{"formula": "trigonal Cd5MgSe4Te2", "sg": "P3m1", "xc": "HSE12s", "calculated maximum bandgap in the neighbourhood of the Fermi energy [eV]": 1.135, "calculated energy of the lowest unoccupied state relative to the highest occupied state [eV]": 1.135}
{"formula": "triclinic ordered In0.8Al0.2P0.4Sb0.6", "sg": "P1", "xc": "DFT-PBEsol", "calculated energy of the lowest unoccupied state relative to the highest occupied state [eV]": 0.000}
{"formula": "(1 0 0)-oriented beta-O2Pt surface", "case": "thickness t = 8.9 Å", "xc": "mTASK", "calculated bandgap [eV]": 0.00, "experimental value": "O2Pt (P-3m1): band gap 1.8 eV (nanostructure, quoted from Jin et al.)"}
{"formula": "(1 0 1)-oriented tetragonal AgVZr surface", "sg": "P4/nmm", "case": "thickness t = 11.8 Å", "xc": "DFT-PBEsol", "γ_surf [J m⁻²]": 1.88}
{"formula": "Ti4SnC2P", "sg": "P-6m2", "case": "(11-20) surface, 4.7 Å film", "xc": "DFT (r2SCAN)", "calculated bandgap [eV]": 0.00}
{"formula": "tetragonal AsNi5V", "sg": "P4/mmm", "xc": "PBEsol+DMFT", "calculated bandgap [eV]": 0.00}
{"formula": "Mo2S5SeTi", "case": "nanosheet", "xc": "WC", "E_vac − E_CBM [eV]": 5.97}
{"formula": "monoclinic ordered Cs0.6Li0.4Br", "sg": "Cm", "case": "S_Br (3-fold site), site fraction 1/15", "xc": "DFT-PBEsol", "energy of substitution [eV]": 2.76}
{"formula": "orthorhombic Ni2O5P", "sg": "Fddd", "case": "S_P, site fraction 1/4", "xc": "DFT-PBEsol", "energy of substitution [eV]": 3.39}
{"formula": "rhombohedral BSe", "sg": "R-3m", "xc": "DFT (LDA)", "calculated bandgap [eV]": 1.57}
{"formula": "monoclinic Hf3S2Se8Ta2", "sg": "Cm", "case": "neutral V_Ta (next to 1 S and 5 Se), 30-site supercell, all Δμ = 0 relative to the elemental phases", "xc": "r²SCAN+D3(BJ)", "formation enthalpy [eV]": 3.53}
{"formula": "Au2AgZn", "sg": "P4/mmm", "xc": "PET-OMat-S (machine-learned potential)", "Hill shear modulus [GPa]": 22.80, "Young's modulus (Voigt–Reuss–Hill average) [GPa]": 64.01, "elastic tensor component C11 [GPa]": 130.1, "elastic tensor component C12 [GPa]": 101.3, "elastic tensor component C13 [GPa]": 103.3, "elastic tensor component C33 [GPa]": 121.7}
{"formula": "trigonal Al2GaN3", "sg": "P31m", "xc": "DFT (r2SCAN)", "length of lattice vector a [Å]": 5.424, "lattice constant c [Å]": 5.058}
{"formula": "LiAgScAlSe4", "sg": "I-4", "xc": "hybrid DFT (HSE06)", "atomic volume [A^3/atom]": 25.5}
{"formula": "(11-20)-oriented rhombohedral F6RaRh surface", "sg": "R-3m", "case": "thickness t = 7.6 Å", "xc": "hybrid DFT (HSE06)", "E_vac − E_CBM [eV]": 6.30}
{"formula": "tetragonal AgInMg2S4", "sg": "I-42m", "xc": "PET-OMat-S (machine-learned potential)", "formation enthalpy [eV per atom]": -0.93}
{"formula": "CuIrS2", "sg": "C2/m", "case": "(100) surface, 17.5 Å film", "xc": "hybrid DFT (HSE06)", "calculated bandgap [eV]": 1.50}
{"formula": "(0001)-oriented hexagonal TaZn3 surface", "sg": "P6_3/mmc", "case": "thickness t = 11.1 Å", "xc": "r²SCAN+SOC", "mean density of states in a window of roughly ±0.2 eV centred on EF [states/eV per atom]": 0.524}
{"formula": "(0 1 0)-oriented orthorhombic RhSc3 surface", "sg": "Pnma", "case": "thickness t = 12.6 Å", "xc": "HSE12s", "mean density of states in a window of roughly ±0.2 eV centred on EF [states/eV per atom]": 0.901}
{"formula": "tetragonal RhRuSi2Sr", "sg": "I-4m2", "xc": "PET-MAD-S 1.6 (machine-learned potential)", "lowest Γ-point phonon frequency excluding acoustic modes (imaginary reported as negative) [cm-1]": 133.2}
{"formula": "orthorhombic O3ScY", "sg": "Pnma", "xc": "hybrid DFT (HSE06)", "atomic volume [A^3/atom]": 12.2}
{"formula": "rhombohedral CrFrSe2", "sg": "R-3m", "xc": "HISS", "net magnetic moment μ [μB/atom]": 0.75}
{"formula": "monoclinic CaSb3", "sg": "C2/m", "case": "neutral V_Ca, supercell size: 32 atoms, chemical potential limit: Sb-rich", "xc": "DFT (r2SCAN)", "formation enthalpy [eV]": 1.06}
{"formula": "monoclinic PtTe6V2", "sg": "C2/m", "case": "nanosheet, 1-layer-thick film", "xc": "r²SCAN+D3(BJ)", "average nearest-neighbor distance ⟨dNN⟩ [Å]": 2.675, "distance between the outermost atomic planes [Å]": 3.698, "length of lattice vector a [Å]": 3.681, "b [Å]": 19.68}
{"formula": "YFePdSi2", "sg": "I-4m2", "case": "(100) surface, 11.8 Å film", "xc": "hybrid DFT (HSE06)", "remark": "doubtful", "work function φ [eV]": 4.13}
{"formula": "YAgSnTe3", "sg": "P21/m", "xc": "evGW@r²SCAN", "calculated maximum bandgap in the neighbourhood of the Fermi energy [eV]": 1.452, "calculated energy of the lowest unoccupied state relative to the highest occupied state [eV]": 1.452}
{"formula": "(10-10)-oriented hexagonal CuMg3Y3Zn2 surface", "sg": "P-62m", "case": "thickness t = 12.8 Å", "xc": "HISS", "mean density of states in a window of roughly ±0.2 eV centred on EF [states/eV per atom]": 0.696}
{"formula": "tetragonal AgIn12Mg3", "sg": "P4/mmm", "case": "neutral V_In (site 3 of 5), 32-site supercell, all Δμ = 0 relative to the elemental phases", "xc": "PET-OMAD-S (machine-learned potential)", "formation enthalpy [eV]": 0.36}
{"formula": "hexagonal Co12P7Y2", "sg": "P-6", "case": "Se_P (site 1 of 3), site fraction 1/14", "xc": "DFT-PBEsol", "mean density of states in a window of roughly ±0.4 eV centred on EF [states/eV per atom]": 0.705, "spin polarization near the Fermi level [%]": -2.34, "total spin magnetic moment of the cell [μB]": 8.022, "maximum local spin moment [μB]": 0.583}
{"formula": "tetragonal Ba3O6Ti2", "sg": "I4/mmm", "xc": "SevenNet-l3i5 (machine-learned potential)", "atomic volume [A^3/atom]": 16.3}
{"formula": "tetragonal Ni9TiZn2", "sg": "P4/mmm", "case": "neutral V_Zn, 48-site supercell, all Δμ = 0 relative to the elemental phases", "xc": "DFT-PBEsol", "formation enthalpy [eV]": 2.60}
{"formula": "monoclinic ordered NbW2.5Mo2.5", "sg": "C2/m", "xc": "DFT-PBEsol", "bulk modulus K [GPa]": 282}